3C-SiC [F-43m], (110) slab, 6.2 Å film, hydrogen-capped / HSE06@PBE / computed minimum direct band gap 3.449 eV [measured: bulk SiC (3C, F-43m): smallest direct gap = 5.8 eV (X5v-X1c critical point transition, assigned with band calculation, reflectivity)]
W2S3Se [P21/m] / PBE+D3(BJ) / computed minimum direct band gap 1.335 eV
trigonal Mg2ZnS3 [P-3m1], (11-20) slab, 5.4 Å film / HSE06@PBE (remark: doubtful: the step to a band edge, which was taken from another method's bands, may not hold here) / computed minimum direct band gap 1.384 eV
orthorhombic WMoO6 [Pmc2_1], two-dimensional structure, 1 layer / PBE / computed minimum direct band gap 1.919 eV
Ag2AlGaAs2I2 [C2], (100) surface, 15.3 Å film / HSE06@PBE / computed minimum direct band gap 1.500 eV
Ga2O3, (0001) slab, about 9 Å thick / HSE06@PBE / computed minimum direct band gap 4.681 eV
zinc-blende AlP [F-43m] / PBE / computed minimum direct band gap 3.062 eV [measured: smallest direct gap = 3.62 eV (zincblende, 300 K, excitonic gap, photoluminescence)]
trigonal BaZrS3 [P3m1] / PBEsol / computed minimum direct band gap 1.468 eV [measured: BaZrS3 (perovskite, Pnma): band gap = 1.73 eV (direct, UV-Vis and photoluminescence)]
trigonal Ga2AlP2As [P3m1], (11-20) slab, 5.9 Å film / HSE06@PBE / computed minimum direct band gap 1.277 eV
Sc3AlN4 [C2/m], (010) surface, 4.7 Å film / r2SCAN / computed minimum direct band gap 0.690 eV
AlBAs2 [R3m], (11-20) surface, 9.1 Å film / HSE06 / computed minimum direct band gap 1.479 eV
orthorhombic Cs2Ni3Se4 [Fmmm] / HSEsol / computed minimum direct band gap 2.268 eV
orthorhombic LiSbF2Br2 [Pmn2_1], (100) slab, 7.8 Å film / PBEsol / computed minimum direct band gap 3.103 eV
monoclinic HfTiO4 [P2/c] / PBE / computed minimum direct band gap 2.904 eV
anatase HfO2, (001) slab, 13.1 Å film / HSE06@PBE / computed minimum direct band gap 5.616 eV [measured: bulk HfO2 (phase not stated): smallest direct gap = 5.9 eV]
trigonal ZrSSe [P3m1] / HSE06@PBE / computed minimum direct band gap 2.328 eV
monoclinic Pb2Be2MgS5 [C2/m], (100) slab, 6.4 Å film / HSE06@PBE / computed minimum direct band gap 2.247 eV
orthorhombic NaAlAsI [Fmmm], (110) slab, 5.9 Å film / HSE06@PBE / computed minimum direct band gap 1.482 eV
P-AuBr, two-dimensional structure, 2 layers / HSE06@PBE / computed minimum direct band gap 2.636 eV
antifluorite Mg2Ge [Fm-3m], (111) surface, 14.7 Å film / HSE06+D3(BJ) / computed minimum direct band gap 1.400 eV [measured: bulk Mg2Ge (fluorite, Fm-3m): smallest direct gap = 1.6 eV (Γ15 to Γ1 transition, from optical spectra)]
monoclinic BeHgZnTe3 [Cm], (010) slab, 6.4 Å film / HSE06@PBE / computed minimum direct band gap 2.298 eV
orthorhombic CaMgSi [Pnma], (010) slab, 11.0 Å film / HSE06 / computed minimum direct band gap 0.625 eV [measured: bulk CaMgSi (Pnma): band gap = 0.26 eV (photoemission)]
zinc blende InSb, (110) slab, 9.2 Å film / PBEsol / computed minimum direct band gap 0.825 eV [measured: bulk InSb (sphalerite, F-43m): band gap = 0.17 eV (300 K, direct)]
monoclinic In2SeS [Cm], two-dimensional structure, 1 layer / PBE+D3(BJ) / computed minimum direct band gap 1.787 eV